In experiments on unstrained BaFCl (P4/nmm), the volume is 23.25 Å³/atom (diffraction). According to PBEsol, BaFCl [P4/nmm] (biaxial ε∥ = -1%, (100) plane) has a volume per atom of 22.2 Å³ per atom.

At the PBE level, alpha-manganese sulphate (+2.4% strain applied along the [010] axis) shows a largest S–ligand distance in the first coordination shell of 1.514 Å and a mean transverse strain ε_trans of -0.560 %.

At the RPBE level, MgCdS2 [R3m] (biaxial ε∥ = -2%, (0001) plane) shows a volume per atom of 25.1 Å³ per atom.

Measurements on ZrO2 (phase not stated) find a density of 6.1 g/cm³ (structural zirconia ceramic). At the PBEsol level, zirconium oxide [C2/m] shows a D_calc of 4.649 g/cm3, a mean NN distance of 2.000 Å, a lattice parameter along the a axis of 13.21 Å, a unit-cell parameter b of 3.971 Å, a lattice constant c of 7.024 Å and a conventional unit cell angle β of 107.1 °.

At the HSEsol level, ScBa2BiO6 [P4/mmm] (P4/mmm ordering, 67% unlike pairs) shows a computed band gap Eg of 2.03 eV.

According to GW (G0W0 from LDA), cubic strontium zirconium oxide [Pm-3m] has a computed band gap Eg of 5.14 eV.

At the PBEsol level, C15 YRh2 (biaxial ε∥ = -2.25%, (001) plane) (remark: doubtful: the k-mesh, or the interpolation on it, may be too coarse) shows a density of states N(E) averaged over approximately EF ± 0.2 eV of 0.555 states/eV per atom.

According to PBEsol, RuIrSi4 [P4/mmm] (+2% biaxial strain in the (110) plane) has a density of states N(E) averaged over approximately EF ± 0.2 eV of 0.561 states/eV per atom.